Task: estimate the r2SCAN result for tetragonal V2Ac2YN6 (#139).
Answer: heat of formation -1.47 eV/atom

Q: What does r²SCAN0 give for monoclinic TmBa31O31N (#12)?
A: The heat of formation is -2.71 eV/atom.

Q: What does r²SCAN+rVV10 give for orthorhombic PrC12Br2 (#74)?
A: The heat of formation is -0.37 eV/atom.

Q: What does r2SCAN give for tetragonal Ag2CsTe2 (#129)?
A: The heat of formation is -0.49 eV/atom.

Q: What does r²SCAN+U give for orthorhombic MoB2O6 (#31)?
A: The heat of formation is -2.25 eV/atom.

When CdS (F-43m) is measured, the formation enthalpy is -147.6 kJ/mol (powder, 298 K, oxide melt drop solution calorimetry).
Q: What does r²SCAN+rVV10 give for zinc blende CdS?
A: The heat of formation is -0.79 eV/atom.

Task: estimate the r2SCAN result for rhombohedral ZrYAs2 (#166).
Answer: heat of formation -1.55 eV/atom

Task: estimate the r2SCAN result for tetragonal Ir2GaO6 (#136).
Answer: heat of formation -1.23 eV/atom

Task: estimate the r2SCAN result for monoclinic Co48Si23C (#6).
Answer: heat of formation -0.27 eV/atom

In the lab, CdO (monteponite, Fm-3m) shows a formation enthalpy of -258.35 kJ/mol.
Task: estimate the r2SCAN result for wurtzite CdO (#186).
Answer: heat of formation -1.18 eV/atom

Q: What does r2SCAN give for orthorhombic PdNaF3 (#62)?
A: The heat of formation is -2.00 eV/atom.

Q: What does r²SCAN+rVV10 give for rhombohedral ordered CdTe0.125S1.875 (#146)?
A: The heat of formation is -0.48 eV/atom.